DFT results

Pd2NiAu [R-3m], (10-10) surface, 5.6 Å film by HISS -> calculated band gap 0.00 eV
Mg2ZnHgSSe3 [Pm] by WC (remark: doubtful: it includes the strain energy of another functional's geometry) -> energy of mixing from Mg3HgSSe3 and Zn3HgSSe3 in the Pm structure -8.461 meV/atom
Cs2SrPb2Se4(100) slab [C2/m], 8.3 Å film by DFT-HSE06 -> calculated smallest direct gap 2.259 eV
Mg2Cd4TeSe5 [P1] by DFT-HSE06 -> calculated band gap 2.01 eV
YRhPt [Imma], neutral yttrium-on-platinum antisite (Y_Pt), 36-atom cell, from the pure elements by DFT-PBEsol (remark: doubtful: it relaxed to a cell whose proportions differ from the given one's by over 8%) -> formation energy 1.89 eV
Sc2Pt5Ge [Pbam], Hf substituting for Sc, 1 in 8 by MS-B86bl (remark: doubtful: it includes the strain energy of another functional's geometry) -> substitution energy 0.42 eV
Mg5Zn(10-10) slab [R32], 6.2 Å film by DFT-PBEsol -> surface energy 0.78 J/m2
Y2PtZn3 [Pmm2], neutral zinc vacancy (V_Zn) (next to 1 Pt and 2 Zn), 24-atom cell by DFT-r2SCAN -> mean outward shift of the defect site's first shell of neighbours 0.027 Å, largest shift of a host atom 0.115 Å
MgAg2SnTe4 [I-4], silicon dopant on a tin site (Si_Sn), 1 in 5 by DFT-r2SCAN -> lattice constant a 6.467 Å, lattice constant c 12.68 Å, mean distance from the doped site to its 4 nearest neighbours 2.546 Å, change in volume per atom -1.457 %
GdNbO4 [C2/c], Re substituting for Nb, 1 in 4 by HISS (remark: doubtful) -> calculated widest gap near the Fermi level 3.149 eV [experiment: GdNbO4 (C2/c): optical gap 4.93 eV (from a fit that allows for excitons, at an unstated temperature, by diffuse reflectance, on a powder)]
ordered NaBr0.25I0.75 [Pm-3m], neutral bromine vacancy (V_Br), 32-atom cell by r²SCAN+rVV10 -> net spin moment of the cell 1 μB, largest spin moment on one atom 0.007 μB
ScBiS3 [P21/m], phosphorus dopant on a sulfur site (P_S) (next to 3 Bi), 1 in 24 by AM05 (remark: doubtful: it includes the strain energy of another functional's geometry) -> substitution energy 2.09 eV
WMo2Ru3(11-20) slab [P-6m2], 4.1 Å film by DFT-PBEsol -> surface energy 3.06 J/m2
Mo3N2(10-11) slab [R-3c], 8.3 Å film by HSE03 -> density of states within about 0.2 eV of the Fermi level 0.543 states/eV per atom
LaGaTeS [Pm] by PET-MAD-S 1.6+D3(BJ) (machine-learned potential) -> formation energy -1.45 eV/atom
Nb2Cu, (101) surface slab, about 8 Å thick by DFT-HSE06 -> calculated band gap 0.00 eV
orthorhombic LaTaO4, selenium dopant on an oxygen site (Se_O) (site 4 of 4), 6.25% Se by DFT-HSE06 -> lattice constant a 3.907 Å, lattice constant b 15.45 Å, lattice constant c 5.735 Å, mean distance from the doped site to its 2 nearest neighbours 2.551 Å, change in volume per atom 5.290 %
EuAgCuGe2 [F222] by MACE-MPA-0 (machine-learned potential) -> shear modulus (Hill average) 31.59 GPa, Young's modulus (Hill average) 82.09 GPa, Poisson's ratio (Hill average) 0.299, longitudinal speed of sound in a polycrystal 3.758 km/s, transverse speed of sound in a polycrystal 2.011 km/s, elastic Debye temperature 246.7 K
RbCrS2O8 [P-3], nitrogen dopant on an oxygen site (N_O) (4-fold site), 1 in 24 by PBEsol+SOC -> net spin moment of the cell 7.999 μB, largest spin moment on one atom 2.689 μB, largest orbital moment on one atom, in size 0.037 μB
SrMg2Pd [Cmcm], neutral strontium vacancy (V_Sr), 32-atom cell by BEEF-vdW -> density of states within about 0.4 eV of the Fermi level 0.528 states/eV per atom
ScAlNb2O8 [Cm] by DFT-r2SCAN -> calculated widest gap near the Fermi level 3.766 eV, calculated gap between filled and empty levels 3.766 eV
ordered PbS0.75Se0.25 [Fmm2] by DFT (LDA) -> calculated widest gap near the Fermi level 0.211 eV, calculated gap between filled and empty levels 0.211 eV
Hf2Ta3V2C7 [R3m] by DFT-PBEsol -> elastic constant C33 526.2 GPa, elastic constant C44 236.4 GPa, Poisson's ratio (Hill average) 0.222
La5YBi2Te4 [C2] by PET-OMAD-S (machine-learned potential) -> transverse speed of sound in a polycrystal 1.387 km/s, elastic Debye temperature 146.1 K
Fe3Pt2Ni [P4/mmm] by DFT-r2SCAN -> formation energy -0.23 eV/atom
CuSO4 [P21/m], 2D sheet, 3 layers by rVV10 (remark: not the ground state) -> electron affinity 6.99 eV
W [Pm-3n], (110) surface, 15.1 Å film by r²SCAN+D3(BJ) -> surface energy 4.40 J/m2 [experiment: W (Im-3m): mean surface energy 2.9 J/m² (crystal-vapour)]
MoRu3Si2(101) slab [P4/mmm], 11.0 Å film by DFT-HSE06 -> calculated band gap 0.00 eV
ordered Hf2.5Zr0.5Cu5 [I4mm] by MACE-MPA-0 (machine-learned potential) -> transverse speed of sound in a polycrystal 1.940 km/s, elastic Debye temperature 259.3 K
MoMnCo2 [P4/mmm], neutral H interstitial, 32-atom cell, from the pure elements by DFT-r2SCAN (remark: doubtful) -> formation energy 0.09 eV
SnZnO2 [P-1], (001) surface, 13.3 Å film by DFT-r2SCAN -> ionization potential 5.44 eV
HfRh2Ga [I4/mmm], nickel dopant on a rhodium site (Ni_Rh), 1 in 16 by DFT-HSE06 -> density of states within about 0.4 eV of the Fermi level 0.245 states/eV per atom